Calculated properties

CoNiSi4 (Pmmn), (100) surface, 5.6 Å film
functional: r²SCAN
mean distance to the closest neighbouring atom: 2.290 Å
geometric slab thickness excluding atomic radii: 3.859 Å
shortest nearest-neighbor distance: 2.277 Å

Ca2SnO4 (Imma)
functional: r²SCAN+rVV10
calculated largest spacing between adjacent energy levels near the Fermi level: 2.655 eV
calculated energy gap between occupied and unoccupied states: 2.655 eV
expt.: Ca2SnO4 (Pbam): band gap 5.05 eV

SrPS3 (P21/c), substitutional Sb impurity at the S site (Sb(S)) (site 1 of 3), 1 of 24 replaced
functional: GGA-PBEsol
calculated largest spacing between adjacent energy levels near the Fermi level: 1.443 eV
calculated energy gap between occupied and unoccupied states: 0.374 eV

CoNiInSb (Pmma), neutral In vacancy, 32-atom cell, from the pure elements
functional: HSE
remark: doubtful: it includes the strain energy of another functional's geometry
ΔEf: 1.41 eV

GaAlN2 (Pna21), (100) surface, 8.2 Å film
functional: GGA-PBEsol
ionization energy: 5.72 eV

MgCd4O5, (001) slab, thickness ~9 Å, Ca replacing the outermost Cd atoms
functional: HSE
EA: 1.79 eV

Hf6TeS (I222)
functional: LAK
density of states within about 0.4 eV of the Fermi energy: 0.617 states/eV per atom

SrCaY4O8 (F-43m)
functional: LDA (VWN)
hole effective mass (harmonic mean over directions): 1.585 m_e

Na5NpO6 (C2/m), neutral Na vacancy defect (Vac(Na)) (site 2 of 3), calculated in a cell of 36 atoms
functional: HSE03
cell spin magnetic moment: 1 μ_B
highest spin moment of any atom: 0.130 μ_B

CdZn2STe2 (I-4m2), (100) facet, d_slab = 4.2 Å
functional: GGA-PBEsol
EA: 3.51 eV

Ca4Sb2N, (100) slab, thickness t ≈ 10 Å (ordered-cell indices)
functional: HSE
calculated band gap: 0.00 eV

Ca2GeSiN4 (I-4), substitutional Bi impurity at the Si site (Bi(Si)), 1 of 4 replaced
functional: revM11
calculated energy gap between occupied and unoccupied states: 5.702 eV
cell spin magnetic moment: 1 μ_B
highest spin moment of any atom: 0.176 μ_B

HfCrAl4 (Pmma), (001) facet, d_slab = 6.6 Å
functional: GGA-PBEsol
magnetic moment per atom: 0.40 μB/atom

Hf2FeIr2CuGa2 (P-4m2), substitutional Zr impurity at the Hf site (Zr(Hf)), 25% Zr substitution
functional: GGA-PBEsol
⟨d⟩ from the doped site to its 8 NNs: 2.691 Å
per-atom volume change ΔV/V0: 0.410 %

InAl4P4Sb (R3m)
functional: PBEsol+D3(BJ)
calculated energy gap between occupied and unoccupied states: 0.194 eV

Hf2CSi (P63/mmc), (11-20) surface, 4.9 Å film
functional: HISS
WF: 3.25 eV

Ga2PAs (R-3m), (11-20) facet, d_slab = 9.8 Å
functional: GGA-PBEsol
EA: 4.26 eV

Ca2Pd9Sb4 (P-3m1)
functional: HSE
heat of formation: -0.74 eV atom⁻¹

C15 NbCr2 (Fd-3m), Au substituting for Nb, 1 in 8
functional: HSE
density of states within about 0.4 eV of the Fermi energy: 0.579 states/eV per atom

Zr3In (I4/mmm), neutral Zr vacancy defect (Vac(Zr)) (site 1 of 2), 36-atom host supercell, Zr-rich regime
functional: HSE
remark: doubtful: it includes the strain energy of another functional's geometry
ΔEf: 2.56 eV

RbCo2Se2 (I4/mmm)
functional: HSE12s
density of states within about 0.4 eV of the Fermi energy: 0.159 states/eV per atom
spin polarization P close to the Fermi level: -100 %
highest spin moment of any atom: 2.443 μ_B
expt.: ordered moment 0.59 μB (single crystal, for Co, SQUID-VSM magnetisation)

YZn3 (Pnma), (001) facet, d_slab = 14.9 Å
functional: BEEF-vdW
remark: doubtful: it includes the strain energy of another functional's geometry
surface energy per unit area: 1.22 J m-2

ScV2Ga4 (I4/mmm), (101) facet, d_slab = 4.0 Å
functional: r²SCAN
surface energy per unit area: 1.57 J m-2

InMnGaF6 (P312)
functional: HISS
hole effective mass (harmonic mean over directions): 1.670 m_e
highest spin moment of any atom: 4.495 μ_B